First-principles data

KH [Fm-3m] by RPBE → cell volume per atom 25.0 Å^3/atom; vs observed: volume 23.15 Å³/atom (diffraction)
Li2In2SiS6 [Cc, #9] by r2SCAN0 → length of lattice vector a 12.127 angstrom, cell length b 7.061 angstrom, lattice constant c 12.107 angstrom, unit-cell angle β 110.02 degrees; vs observed: a = 12.074, b = 7.022, c = 12.08 Å (single crystal, 296 K, single-crystal diffraction, on the paper's own axes)
NbI5 [P-1] by optB88-vdW → enthalpy of formation -0.46 eV per atom; vs observed: NbI5 (phase not stated): formation enthalpy -270 kJ/mol (298 K)
cryolite-type potassium hexafluoroyttrate [P21/c, #14] by r2SCAN0 → computed bandgap 9.98 eV
manganese germanium diarsenide (MnGeAs2) [I-42d, #122], geometry: r2SCAN by r2SCAN0 → computed lowest direct bandgap 2.74 eV
aluminum nitride (AlN) by HSE06 → cell volume per atom 10.4 Å^3/atom; vs observed: volume 10.43 Å³/atom (diffraction)
K3Ta2AsS11 [Cc, #9], geometry: r2SCAN by G₀W₀@r2SCAN → computed bandgap 3.33 eV; vs observed: optical gap 2.21 eV (powder, electronic absorption spectroscopy)
LiBa4Ta3O12 [P63mc] by PBE+D3 → length of lattice vector a 5.797 angstrom, lattice constant c 19.136 angstrom; vs observed: a = 5.802, c = 19.085 Å (8H perovskite)
Ca-Zn compound CaZn2 [Imma, #74] by r2SCAN+D4 → c33 75.5 GPa, c44 24.6 GPa, c66 18.5 GPa
sellaite (magnesium fluoride) by HSEsol → top Γ-point phonon frequency ν_max with the long-range dipole-dipole (LO-TO) correction 630 cm^-1
cesium copper iodide Cs3Cu2I5 [Pnma, #62] by revPBE (remark: it relaxed far from the starting structure) → length of lattice vector a 10.920 angstrom, cell length b 12.097 angstrom, lattice constant c 15.711 angstrom; vs observed: a = 10.147, b = 11.675, c = 14.386 Å (diffraction, on the paper's own axes)
pyrite-type osmium ditelluride by vdW-DF2 → cell volume per atom 25.2 Å^3/atom; vs observed: volume 21.81 Å³/atom (diffraction)
iron pyroborate (Fe2B2O5) [P-1, #2] by HSE06+D3 (remark: D3 may have made this false) → computed bandgap 3.51 eV; vs observed: band gap 3.6 eV (absorption edge from diffuse reflectance)
barium gallium selenide Ba2GaSe4 [P21/c, #14] by B3LYP → length of lattice vector a 13.514 angstrom, cell length b 6.583 angstrom, lattice constant c 21.554 angstrom, unit-cell angle β 104.72 degrees; vs observed: a = 13.239, b = 6.431, c = 20.643 Å (single crystal, single-crystal X-ray diffraction, on the paper's own axes)
corundum-type V2O3 [R-3c] by PBE+D3 → length of lattice vector a 4.845 angstrom, lattice constant c 14.219 angstrom; vs observed: a = 4.952, c = 14.005 Å (corundum, 298 K)
orthorhombic perovskite samarium orthoferrite by PBE0 → enthalpy of formation -2.75 eV per atom; vs observed: formation enthalpy -1355 kJ/mol (298.15 K, solid-state electrochemical cells and DSC)
orthorhombic germanium monosulfide by r2SCAN → cell volume per atom 22.1 Å^3/atom; vs observed: volume 20.48 Å³/atom (diffraction)
Ni-Ta-Al compound Ni2TaAl [Fm-3m, #225] by BEEF-vdW → enthalpy of formation -0.46 eV per atom
rock-salt SrSe [Fm-3m] by BLYP (remark: of the electrons alone, at long wavelengths) → refraction index 2.22, birefringence magnitude 0.000; vs observed: refractive index 2.252 (at 540 nm)
hcp scandium by LDA → spin magnetic moment μ_S on the scandium atom 0.00 μ_B
titanium nitride (TiN) by B3LYP → TO phonon wavenumber at the Brillouin zone centre 509 cm^-1
tetragonal strontium tungstate, geometry: r2SCAN by AFQMC → cohesive energy 6.41 eV per atom
layered LiVO2 [R-3m, #166] by r2SCANh → spin magnetic moment μ_S on the vanadium atom 1.48 μ_B
lithium copper titanium sulfide LiCu3TiS4 [P-43m, #215] by RPBE → cell volume per atom 19.5 Å^3/atom
zinc-blende GaP [F-43m] by rVV10 → longitudinal sound speed c_l 5.98 km s⁻¹, S-wave velocity V_S 3.56 km s⁻¹, θ_D 421 K; vs observed: longitudinal speed of sound 6.32 km/s (298 K), transverse speed of sound 3.75 km/s, Debye temperature 460 K (zincblende, 300 K)
Y-Pb compound Y5Pb3 [P63/mcm, #193] by r2SCAN+D4 → net magnetization 0.04 μB/atom
mercury telluride (HgTe) [F-43m, #216] by B3LYP → shear modulus (isotropic average) 14.4 GPa, polycrystalline elastic modulus E 37.8 GPa, effective isotropic Poisson ratio 0.311, c11 44.7 GPa, c12 27.7 GPa, c13 27.7 GPa; vs observed: shear modulus 14.7 GPa, Young's modulus 39.4 GPa (290 K, Hill average from single-crystal stiffnesses), Poisson's ratio 0.35 (290 K, Hill average from single-crystal stiffnesses), C11 53.6 GPa (zinc blende, 300 K), C12 38.1 GPa (zincblende, 290 K)
KEuGeS4 [P21] by optB86b-vdW → computed bandgap 0.00 eV; vs observed: band gap 1.71 eV
SnGeS3 [P21/c] by r2SCAN+rVV10 → length of lattice vector a 7.312 angstrom, cell length b 10.140 angstrom, lattice constant c 6.849 angstrom, unit-cell angle β 105.20 degrees; vs observed: b = 10.22, c = 6.873 Å (on the paper's own axes)
tin(IV) fluoride (SnF4) [I4/mmm, #139] by PBEsol → enthalpy of formation -2.37 eV per atom; vs observed: formation enthalpy -1188 kJ/mol (298.15 K)
orthorhombic OsB2 [Pmmn] by PBEsol → length of lattice vector a 2.862 angstrom, cell length b 4.667 angstrom, lattice constant c 4.064 angstrom; vs observed: a = 4.686, b = 2.873, c = 4.078 Å (orthorhombic OsB2 type, 300 K, Pmmn setting, powder XRD, on the paper's own axes)
rutile titanium dioxide by LDA → c33 528 GPa, c44 125 GPa, c66 245 GPa; vs observed: C33 483.95 GPa (rutile, single crystal, 298 K), C44 125 GPa (rutile, single crystal, 293 K), C66 194 GPa (rutile, single crystal, 293 K)